Simulation summary

delafossite cuprous aluminate in R-3m, at 6 GPa by PBEsol (remark: without LO-TO splitting) → ω_max(Γ) 781 cm-1; vs experiment: CuAlO2 (delafossite, R-3m) at ambient pressure: highest zone-centre phonon 767 cm⁻¹ (powder, Raman spectroscopy)
CdZnS2 (cadmium zinc sulfide) in P3m1 by PBEsol (remark: without LO-TO splitting) → ω_max(Γ) 324 cm-1
K4BeP2 (potassium beryllium phosphide) in R-3m by PET-OMAD-S (machine-learned potential) (remark: without LO-TO splitting) → ω_max(Γ) 860 cm-1
sphalerite zinc(II) selenide by Stillinger-Weber (force field) (remark: without LO-TO splitting) → ω_max(Γ) 338 cm-1; vs experiment: highest zone-centre phonon 205 cm⁻¹ (zinc blende, powder, 300 K, Raman scattering)
zinc-blende ZnS in F-43m, (001) in-plane biaxial strain of -1% by PBEsol (remark: without LO-TO splitting) → ω_max(Γ) 286 cm-1; vs experiment: unstrained ZnS (F-43m): highest zone-centre phonon 278 cm⁻¹ (at 16 K, by Raman scattering)
lead(II) chloride (PbCl2) in Fm-3m by PBEsol (remark: without LO-TO splitting) → ω_max(Γ) 177 cm-1
CoAuAl2 intermetallic in Fm-3m by PBE (remark: without LO-TO splitting) → ω_max(Γ) 283 cm-1
TiMo2 intermetallic in P-3m1 by EAM (force field) (remark: without LO-TO splitting) → ω_max(Γ) 279 cm-1
MgCuO2 in R3m by MACE-MPA-0 (machine-learned potential) (remark: without LO-TO splitting) → ω_max(Γ) 530 cm-1
D022 niobium trialuminide by PET-OMAD-S (machine-learned potential) (remark: without LO-TO splitting) → ω_max(Γ) 337 cm-1
HfNbSi2 (hafnium niobium silicide) in P4/mmm by PBEsol (remark: without LO-TO splitting) → ω_max(Γ) 388 cm-1
hexagonal LaCl3 in P63/m, -4.5% biaxial strain in the (0001) plane by PBEsol (remark: without LO-TO splitting) → ω_max(Γ) 268 cm-1; vs experiment: unstrained LaCl3 (P63/m): highest zone-centre phonon 217 cm⁻¹ (Raman scattering)